First-principles data

formula, symmetry, case, functional, remark, result, experiment
bismuth telluride, R-3m, "2D sheet, 2 layers thick", PBE+D3(BJ), -, EA 4.40 eV, Bi2Te3 (R-3m): electron affinity 5.2 eV
ZrGa3, C2/m, "neutral H_i center, supercell of 32 atoms", DFT-LDA, -, DOS near E_F (about ±0.4 eV) 0.244 states/eV per atom, -
monoclinic KO3Cl, -, "(010) facet, thickness t = 11.2 Å", HSE06@PBE, -, ionization potential (IP) 7.79 eV, -
Li2SnN2, P-3m1, "(11-20) facet, thickness t = 9.8 Å", GGA-PBEsol, -, EA 3.58 eV, -
HfZr2TiO8, Pm, "neutral H interstitial, 24-atom cell", GGA-PBEsol, -, maximum change in position of a host atom 0.244 Å, -
ordered Ta0.5Nb0.5N, P-6, "H_N center, site fraction 1/18", GGA-PBEsol, -, substitution energy 3.40 eV, -
ordered RuGe0.2Si0.8, R-3m, -, WC, -, DOS near E_F (about ±0.4 eV) 0.172 states/eV per atom, -
germanium arsenide, I4mm, "(100) facet, thickness t = 5.6 Å", r²SCAN, -, workfunction 4.97 eV, -
ordered Sn0.125Si0.375Ge0.5, I-42m, -, rSCAN, doubtful: it includes the strain energy of another functional's geometry, E_f 0.04 eV per atom, -
Li2Pt, P6/mmm, -, GGA-PBE, -, DOS near E_F (about ±0.2 eV) 0.233 states/eV per atom; average electron speed at the Fermi level 8.114 10⁵ m/s, -
4H-germanium, -, "neutral V_Ge center (site 2 of 2), 32-atom supercell at -3% equibiaxial strain parallel to (0001), pure elements as reservoirs", GFN1-xTB (tight binding), -, ΔE_f 0.12 eV, -
ordered CdSe0.25Te0.75, R3m, "vanadium dopant on a cadmium site (site 1 of 4), 6.25% V-doped", PW91, -, net μ_spin per cell 2.904 μB; maximum atom-resolved spin moment 2.620 μB, -
InGaPAs, Cm, "(010) surface, 4.1 Å film", PBE+D3, -, EA 3.65 eV, -
IrPtGe2, Pmn21, -, rev-vdW-DF2, -, calculated band gap 0.00 eV, -
ZnInAlO4, R3m, "neutral V_Al center, supercell of 49 atoms", GGA-PBE, -, net μ_spin per cell 3 μB; maximum atom-resolved spin moment 0.322 μB, -
ilmenite-type MnSnO3, R-3, -, GGA-PBE, -, maximum atom-resolved spin moment 4.053 μB, -
CoNiSi2, P21, -, AM05, doubtful: it includes the strain energy of another functional's geometry, E_f -0.68 eV per atom, -
ordered Sn0.4Ge0.6Se0.2Te0.8, Cm, "(010) facet, thickness t = 6.3 Å", HSE, "doubtful: the k-mesh, or the interpolation on it, may be too coarse", ionization potential (IP) 4.82 eV, -
rutile titanium dioxide, P42/mnm, "(110) facet, thickness t = 12.9 Å", GGA-PBE, -, calculated band gap 2.09 eV, "bulk TiO2 (rutile, P42/mnm): band gap 3.03 eV"
NaYAgIn, -, "film with its surfaces parallel to the (110) planes, approximately 8 Å thick, with Tl on the outermost In sites", r²SCAN, -, workfunction 3.36 eV, -
pyrite-type CdSe2, Pa-3, "(001) surface, 6.7 Å film", PBE0@PBE, -, calculated band gap 2.24 eV, -
rock-salt sodium chloride, -, "(001) facet, thickness t = 5.6 Å", HSE06@PBE, -, ionization potential (IP) 7.85 eV, NaCl (Fm-3m): ionisation energy 8.54 eV (photoelectric threshold)
TiVSi4, Amm2, "(010) surface, 5.1 Å film", WC, -, DOS near E_F (about ±0.2 eV) 0.720 states/eV per atom, -
rutile vanadium dioxide, P42/mnm, "(100) facet, thickness t = 6.9 Å", DFT-LDA, doubtful, workfunction 5.95 eV, VO2 (P21/c): work function 4.81 eV